DFT results

| Formula | Space group | Case | expt. | Theory | Remark | Result |
|---|---|---|---|---|---|---|
| I (iodine) | I4/mmm | external pressure of 4 GPa | - | HSE06+D3(BJ) | - | N(E) within ~0.2 eV of EF 0.346 states/eV per atom; mean magnitude of the group velocity on the Fermi surface 16.88 10⁵ m/s |
| ordered Ti0.75Zr0.25C | Cmmm | - | - | HSE06 hybrid DFT | - | theoretical band gap Eg 0.00 eV |
| ScZr2Rh4Zn | R-3m | +3% biaxial strain parallel to (11-20) | - | PET-MAD-S 1.6 (machine-learned potential) | - | average volume per atom 16.6 Å³ per atom |
| CaAg6Ge2 | P4/mmm | -1% biaxial strain parallel to (001) | - | DFT (PBEsol) | - | N(E) within ~0.2 eV of EF 0.293 states/eV per atom; strain-induced change in total energy 1.083 meV/atom; average in-plane normal stress (+ tensile, − compressive) -0.846 GPa |
| Lu9Al3SO2 | P-3m1 | - | - | DFT (PBEsol) | - | elastic tensor component C33 134.0 GPa; elastic tensor component C44 53.07 GPa; Poisson's ratio (Voigt–Reuss–Hill average) 0.290; vL (polycrystal) 3.983 km s⁻¹; polycrystalline transverse sound velocity 2.165 km s⁻¹; Debye temperature from elastic constants 263.6 K |
| Ba2Cu2BiAs | Pmma | - | - | DFT (PBEsol) | - | average volume per atom 27.2 Å³ per atom |
| Ti5Co3 | P4/mmm | external pressure of 3 GPa | - | r2SCAN meta-GGA | - | magnetic moment 0.24 μB per atom |
| ErNiGa5 | P4/mmm | fixed ScNiGa5 cell | - | r2SCAN meta-GGA | - | bulk modulus B 113 GPa |
| Cr7Sn | Pm-3 | - | - | HSE06 hybrid DFT | - | theoretical band gap Eg 0.00 eV |
| IrSbP | P2_1/c | +0.8% biaxial strain parallel to (001) | - | DFT (PBEsol) | - | average volume per atom 18.6 Å³ per atom |
| Fe3Pt | P4/mmm | - | Fe3Pt (Cu3Au type, Pm-3m): saturation moment per atom = 2.24 μB (0 K, ordered state) | AM05 | - | magnetic moment 2.16 μB per atom |
| NaTiSe4 | P2_1/c | +1% biaxial strain parallel to (010) | - | DSH | - | theoretical minimum vertical band gap 2.077 eV |
| Mn2FeSn | P4/mmm | - | - | r2SCAN meta-GGA | doubtful | average volume per atom 15.6 Å³ per atom |
| Cs2GeClBr3 | Immm | -1% biaxial strain parallel to (001) | - | DFT (PBEsol) | - | mh* (harmonic average over directions) 0.149 mₑ; strain-induced change in total energy 1.194 meV/atom; average in-plane normal stress (+ tensile, − compressive) -0.509 GPa |
| ScGa5B2N8 | P3m1 | fixed ScAl5B2N8 cell | - | HSE06 hybrid DFT | - | theoretical minimum vertical band gap 3.768 eV; mh* (harmonic average over directions) 0.749 mₑ |
| NaLaZr2O6 | R3 | - | - | HSE06+BSE | doubtful | binding energy of the first direct exciton 0.662 eV; photon energy of the first optically allowed exciton resonance 4.985 eV; RI at 589 nm (incl. excitons) 2.177 |
| Ta (tantalum) | Pm-3n | - | Ta (P-421m): volume = 18.44 Å³/atom (295 K, diffraction) | rev-vdW-DF2 | - | average volume per atom 18.4 Å³ per atom |
| B6PBi3Sb2 | P3m1 | - | - | WC | doubtful: it includes the strain energy of another functional's geometry | E_form 0.56 eV atom⁻¹ |
| CaCu5-type lanthanum pentanickel | P6/mmm | [0001], [11-20] shear strain component = +2.25% | - | DFT (PBEsol) | - | mean nearest-neighbour distance 2.474 Å; minimum distance from Ni to its nearest neighbors 2.397 Å; maximum first-shell Ni–neighbour separation r_max 2.457 Å |
| BaNbP2O8 | P-3m1 | [0001], [1-100] shear strain component = +1.12% | - | rSCAN | doubtful: a missing or small moment may come from starting with too little spin, or none | theoretical band gap Eg 0.00 eV |
| GaBr2 (gallium dibromide) | C2/m | external pressure of 3 GPa | - | r²SCAN+rVV10 | - | mh* (harmonic average over directions) 0.808 mₑ; median optical excitation energy 7.018 eV |
| ScNbO4 (scandium niobate) | I4_1/amd | - | - | r2SCAN meta-GGA | - | mh* (harmonic average over directions) 1.388 mₑ |
| LaAu2GeSb | P4/nmm | - | - | r2SCAN meta-GGA | doubtful | unit-cell edge length c 10.53 Å |
| InGa2Al3N6 | Amm2 | - | - | r2SCAN meta-GGA | - | a 4.508 Å; b lattice parameter 3.362 Å; unit-cell edge length c 17.64 Å; ρ_calc 5.207 g/cc; mean nearest-neighbour distance 1.924 Å |